Calculated properties

crystal & symmetry & system & experiment & functional & volume [Å³ per atom] \\
\hline
KAgZrF$_6$ & P312, no. 149 & pressure: 10 GPa & - & SCAN+rVV10 & 14.0 \\
CdHgSeTe & R3m, no. 160 & - & - & PBEsol & 31.4 \\
Au$_2$Cu$_3$In & P$\bar{6}$m2, no. 187 & - & - & LDA & 15.0 \\
AlLaAgIn & F$\bar{4}$3m, no. 216 & - & - & r2SCAN & 23.6 \\
In2Si2O7 & C2/m & -2% uniaxial strain along [001] & unstrained In2Si2O7 (C2/m): volume = 11.89 Å³/atom (300 K, diffraction) & optB86b-vdW & 12.1 \\
OsInOCl$_4$ & C2/m, no. 12 & - & - & SCAN+rVV10 & 20.7 \\
B2 CoGa & Pm$\bar{3}$m, no. 221 & biaxially strained by +2% in the (111) plane & unstrained CoGa (Pm-3m): volume = 11.98 Å³/atom (diffraction) & LDA & 11.4 \\
Mg2SnGeSe6 & R3 & - & - & PBEsol & 23.2 \\